First-principles data

When Ti2Ni2Ga [Cmmm] is calculated with HSE06, the DOS within ~0.2 eV of EF is 0.642 states/eV per atom.
When NaLi2N9 [C2/m] is calculated with optPBE-vdW, the mean atomic volume is 12.2 Å³/atom.
When PdZr2 [I4/mcm] is calculated with PET-MAD-S 1.6 (machine-learned potential), the elastic stiffness constant C44 is 30.67 GPa, the Poisson's ratio (Hill) is 0.401, the aggregate compressional wave velocity VP is 4.326 km/s, the polycrystalline transverse sound velocity is 1.756 km/s and the Debye temperature from elastic wave velocities is 217.0 K.
When BaAu2SiTe3Se [P1] (uniaxially strained by +1.6% along [100]) is calculated with GW (G0W0 from HSE06), the theoretical electronic band gap is 1.71 eV.
We ran PET-OMAD-S (machine-learned potential) on InGa3AsBi3 [R3m] and found that its ΔEf is 0.03 eV atom⁻¹.
When In2Si2O7 [C2/m] (-0.8% uniaxial strain along [010]) is calculated with r2SCAN, the unit-cell edge length a is 6.659 Å, the b-axis lattice constant is 8.565 Å, the lattice constant c is 4.726 Å, the mass per unit volume is 5.024 g cm⁻³, the mean nearest-neighbour distance is 1.714 Å and the shortest bond length from In to its first coordination sphere is 2.119 Å. When In2Si2O7 (C2/m) is measured, a = 6.626, b = 8.604, c = 4.707 Å (single crystal, 300 K, single-crystal X-ray diffraction, on the paper's own axes). When unstrained In2Si2O7 (C2/m) is measured, the density is 5112 kg/m³.
We ran PET-OMat-S (machine-learned potential) on SrHfPtAs2 [I-4m2] and found that its ΔEf is -0.95 eV atom⁻¹.
We ran PBEsol on HfO2 [P42/nmc] ((100) in-plane biaxial strain of +2.4%) and found that its mean atomic volume is 11.3 Å³/atom. In the lab, unstrained HfO2 (P21/c) shows a volume of 11.53 Å³/atom (diffraction).
When TaMo5 [Cmmm] ((001) in-plane biaxial strain of +2%) is calculated with HSE06, the mean atomic volume is 16.1 Å³/atom.
We ran LDA on Sc4In2C [I4/mmm] (on the lattice of Sc4In2O) and found that its DOS within ~0.2 eV of EF is 1.122 states/eV per atom.
We ran DD-r²SCANH on SnBiO2Cl [I4mm] (using the SnBiO2Br cell parameters) and found that its theoretical minimum direct energy gap is 3.138 eV.
We ran HSE06 on Mg4NiRh [P2/m] and found that its DOS within ~0.4 eV of EF is 0.288 states/eV per atom, its frequency of the highest optical mode at Γ in the computed cell is 331.6 1/cm and its energy of mixing ΔE_mix (reference states: Mg2Rh and Mg2Ni, both in space group I4/mmm) is -7.520 meV per atom.
We ran LDA (VWN) on BiAsSe3 [R3m] (at a pressure of 2 GPa) and found that its theoretical electronic band gap is 0.30 eV.
When In3Al2Ga2SbAs6 [Cm] is calculated with r2SCAN, the ΔEf is -0.42 eV atom⁻¹.
We ran PBEsol on BaAuCd3 [I4mm] and found that its DOS within ~0.2 eV of EF is 0.600 states/eV per atom.
We ran AM05 on Nb2S5 [Fdd2] (remark: doubtful: it includes the strain energy of another functional's geometry) and found that its ΔEf is -0.52 eV atom⁻¹.
When In2CuO4 [I4/mmm] is calculated with PBEsol, the DOS within ~0.2 eV of EF is 0.207 states/eV per atom.
When AgZnAsO4 [I-4] ((001) in-plane biaxial strain of -0.75%) is calculated with r2SCAN (remark: doubtful: two programs disagree under PBEsol), the shortest bond length from As to its first coordination sphere is 1.693 Å and the d_max from As to its first coordination shell is 1.693 Å.
We ran AM05 on HfNbSn [Fmm2] and found that its DOS within ~0.4 eV of EF is 0.798 states/eV per atom.
When CaSn2Sb [P4/mmm] (biaxially strained by -4.5% in the (001) plane, cell otherwise fixed) is calculated with HSE06 (remark: doubtful), the mean Fermi velocity ⟨vF⟩ is 8.477 10⁵ m/s and the E_strained − E_unstrained is 46.24 meV per atom.
We ran HSE06 on CaO ((110) in-plane biaxial strain of +1%) and found that its theoretical electronic band gap is 5.22 eV. When unstrained CaO (Fm-3m) is measured, the band gap is 6.9 eV (direct, from optical data).
We ran LDA on TaNb2Au6 [R-3m] and found that its DOS within ~0.4 eV of EF is 0.342 states/eV per atom, its arithmetic mean of the Voigt and Reuss shear moduli is 80.54 GPa, its Young's modulus E in the Hill approximation is 215.8 GPa, its frequency of the highest optical mode at Γ in the computed cell is 205.9 1/cm, its energy of mixing ΔE_mix (reference states: NbAu2 and TaAu2, both in space group P6/mmm) is -0.595 meV per atom and its Poisson's ratio (Hill) is 0.340.
When ScTa5 [P-62m] is calculated with OFR2, the mean atomic volume is 18.8 Å³/atom.
We ran r2SCAN on AlGe2Sb [I-42d] ((001) in-plane biaxial strain of -0.8%) and found that its lowest ω_opt(Γ) (< 0 if imaginary) is 66.74 1/cm.
When SrBe2PAs [I4mm] is calculated with HSE06, the theoretical electronic band gap is 1.28 eV.
When InGa3N4 [R3m] is calculated with CAM-B3LYP, the theoretical electronic band gap is 4.76 eV. In experiments on In0.25Ga0.75N (alloy, wurtzite, P63mc), the band gap is 2.71 eV (film, spectroscopic ellipsometry).
When MgMn3SeSTe2 [Pm] (using the MgCd3SeSTe2 cell parameters) is calculated with LDA, the largest atomic spin magnetic moment is 4.833 μB.
We ran PET-OMat-S (machine-learned potential) on LiZrPtIn [F-43m] and found that its lowest ω_opt(Γ) (< 0 if imaginary) is 140.6 1/cm, its Tr(κL)/3 at 300 K is 7.673 W/(m·K) and its average κL at 300 K (isotopically pure) is 7.840 W/(m·K).
When cubic TiC (uniaxially strained by +1.5% along [110]) is calculated with PBEsol (remark: without LO-TO splitting), the maximum zone-center phonon frequency (no LO-TO splitting) is 546 1/cm.
We ran r²SCAN+D3(BJ) on GeSbSe3 [R-3] and found that its hole effective mass (harmonic mean over directions) is 0.391 m_e, its arithmetic mean of the Voigt and Reuss shear moduli is 15.47 GPa, its Young's modulus E in the Hill approximation is 39.32 GPa, its elastic stiffness constant C11 is 79.19 GPa and its elastic stiffness constant C12 is 28.44 GPa.
We ran EAM (force field) on AgAu2Cu5 [Cmmm] and found that its bulk elastic modulus is 120 GPa.
We ran MN15-L on Cs2NaTa3O9 [P-3m1] and found that its conduction-band effective mass is 0.42 m_e.